Calculated properties

When CuC5N3H4S (P21) at ambient pressure is measured, the volume is 12.08 Å³/atom (293 K, diffraction). PBE+D3 gives CuC5N3H4S in #4 (pressure: 4 GPa) a volume of 10.0 Å³ per atom.
DFT (LDA) gives FeSbS2Te2 in P-6m2 a magnetic moment of 0.21 μB per atom.
rSCAN predicts that Mo2Si5C7 in #160 (pressure: 4 GPa) has a calculated band gap of 0.00 eV.
DFT-PBE predicts that In3AlAs4 in R3m has a volume of 28.2 Å³ per atom.
Measurements on GeO2 (rutile, P42/mnm) find a band gap of 4.68 eV. HSE06@PBE gives beta-quartz germania a calculated band gap of 5.13 eV.
DFT-PBE gives Fe7Co6Ni in #10 (ε_biax = -0.5% in the (001) plane) a volume of 11.5 Å³ per atom.
PBEsol+D3(BJ) predicts that LiAlH4 in I41/a has a lowest optical phonon at the zone centre (negative if imaginary) of 115.0 cm⁻¹.
PET-OMat-S (machine-learned potential) gives TiTaAl6 in C2/m a formation energy of -0.36 eV per atom.
MACE-MPA-0 (machine-learned potential) gives ordered SrHf0.5Zr0.5O3 in #14 (ε_biax = +1.6% in the (001) plane) a volume of 14.4 Å³ per atom.
DFT-PBE gives wurtzite MgO in P63mc (+1.5% shear strain between [11-20] and [1-100]) an energy relative to the unstrained cell of 0.433 meV/atom and a shear stress of 0.699 GPa.
DFT (LDA) gives Al6N5Sb in #156 (remark: doubtful: it includes the strain energy of another functional's geometry) a formation energy of -1.38 eV per atom.
As measured, BN (hexagonal layered, P63/mmc) has a smallest direct gap of 6.36 eV (film, 300 K, photocurrent excitation spectroscopy). non-SCC DFTB+LJ (tight binding) gives h-boron nitride (-2.4% strain applied along the [1-100] axis) a calculated smallest direct gap of 3.472 eV.
DFT-PBE predicts that MnCoPdNi in Pmmm (-3% biaxial strain in the (100) plane) has a density of states within about 0.2 eV of the Fermi level of 1.062 states/eV per atom, a mean Fermi velocity of 2.662 10⁵ m/s, a largest spin moment on one atom of 3.334 μB, an energy relative to the unstrained cell of 15.28 meV/atom and a mean in-plane stress, positive in tension of -6.594 GPa.
r2SCAN+D3(BJ) gives Al3As2Sb in P3m1 (+1% biaxial strain in the (0001) plane) a volume of 25.0 Å³ per atom.
WC gives Pt3CoGeSi3 in Pm (-1.5% biaxial strain in the (001) plane) a density of states within about 0.2 eV of the Fermi level of 0.292 states/eV per atom.
HSEsol gives Pb2AsVO6 in #38 a calculated smallest direct gap of 2.332 eV.
SevenNet-l3i5 (machine-learned potential) gives CoCu in #166 a shear modulus (Hill average) of 69.98 GPa, a Young's modulus (Hill average) of 188.1 GPa, an energy relative to the P2/m structure of 28.14 meV/atom, a Poisson's ratio (Hill average) of 0.344, a longitudinal speed of sound in a polycrystal of 5.763 km/s and a transverse speed of sound in a polycrystal of 2.809 km/s.
DFT-PBE predicts that ScAlN2 in P3m1 (remark: without LO-TO splitting) has a highest zone-center phonon of 656 cm⁻¹.
HSE03 predicts that a freestanding sheet of tin(IV) selenide (SnSe2) (fixed SnS2 cell) has a calculated smallest direct gap of 1.585 eV.
DFT-r2SCAN gives chalcopyrite cadmium germanium arsenide (+1.5% biaxial (001) strain at constant perpendicular cell length) an energy relative to the unstrained cell of 4.500 meV/atom and a mean in-plane stress, positive in tension of 1.906 GPa.
Measurements on unstrained CaF2 (Fm-3m) find a refractive index of 1.434 (at 589 nm). Measurements on unstrained CaF2 (fluorite, Fm-3m) find an electronic permittivity of 2.05 (300 K, FT-IR reflectivity and transmittance with Lorentz fit). DFT-r2SCAN predicts that CaF2 in Fm-3m (+2.25% shear strain between [001] and [110]) has a lowest optical phonon at the zone centre (negative if imaginary) of 251.8 cm⁻¹, a mean electronic relative permittivity of 2.192 and a long-wavelength refractive index (mean over directions) of 1.480.
PBE+D3(BJ) gives Tl2Ga2Se3Te in P3m1 a formation energy of -0.24 eV per atom.
DFT-PBEsol predicts that La3FeAl2O9 in Cmmm (+3% biaxial strain in the (001) plane) has a volume of 11.4 Å³ per atom.
HSE03 predicts that normal spinel magnesium orthostannate (pressure: 2.5 GPa) has a calculated band gap of 3.52 eV.